We ran DFT (PBEsol) on tetragonal PbGe2Si5 (space group I-42m) and found that its V/N is 23 A^3/atom.
When rock-salt AlAs (space group Fm-3m) is calculated with HSE06 hybrid DFT, the V/N is 18 A^3/atom. Measurements on AlAs (F-43m) find a volume of 22.67 Å³/atom (diffraction).
When rhombohedral Al2ScCNO (space group R-3m) (ε = +3% along [11-20], all other strain components zero) is calculated with DFT (PBEsol) (remark: without LO-TO splitting), the maximum zone-center phonon frequency (no LO-TO splitting) is 731 cm-1.
When MgHg3Zn2S2Se4 (space group P1) is calculated with GW (G0W0@r²SCAN), the calculated band gap is 1.1 eV.
When rhombohedral SrBaPBr (space group R3m) is calculated with vdW-DF (remark: without LO-TO splitting), the maximum zone-center phonon frequency (no LO-TO splitting) is 234 cm-1.
When orthorhombic PtTa (space group Cmcm) is calculated with HSE06 hybrid DFT (remark: doubtful: it includes the strain energy of another functional's geometry), the heat of formation is -0.7 eV/atom.
When FrK2F3 (space group P-3m1) (+1.2% uniaxial strain along [0001]) is calculated with PET-MAD-S 1.6 (machine-learned potential), the frequency of the lowest Γ-point optical mode (negative values denote imaginary frequencies) is -42.73 cm-1.
When tetragonal AgLi2NaI4 (space group I-42m) (under uniaxial strain of -1.5% in the [110] direction) is calculated with MACE-MPA-0 (machine-learned potential), the energy relative to the unstrained structure is 0.207 meV per atom and the uniaxial stress σ (positive in tension) is -0.120 GPa.
When tetragonal Zn2ZrGe (space group I4/mmm) is calculated with HSE06 hybrid DFT, the density of electronic states g(E) within roughly 0.2 eV on either side of the Fermi level is 0.346 states/eV per atom and the average vF is 6.604 10⁵ m/s.
We ran r2SCAN meta-GGA on monoclinic ZnSiPSb (space group Cc) ((001)-plane biaxial strain: +1.5%) (remark: without LO-TO splitting) and found that its maximum zone-center phonon frequency (no LO-TO splitting) is 450 cm-1.
We ran PET-OMAD-S (machine-learned potential) on BaTiTa2O8 (space group P-3m1) and found that its bulk elastic modulus is 69 GPa.
We ran r2SCAN meta-GGA on orthorhombic W3IrO8 (space group Immm) and found that its density of electronic states g(E) within roughly 0.4 eV on either side of the Fermi level is 0.451 states/eV per atom.